Computed values

Compound, Space group, Case, Functional, Atomic volume [Å³/atom], measured
Ta2Co, I4/mcm, -2% biaxial strain in the (001) plane, PET-OMAD-S (machine-learned potential), 14.8, unstrained Ta2Co (I4/mcm): volume 15.49 Å³/atom (diffraction)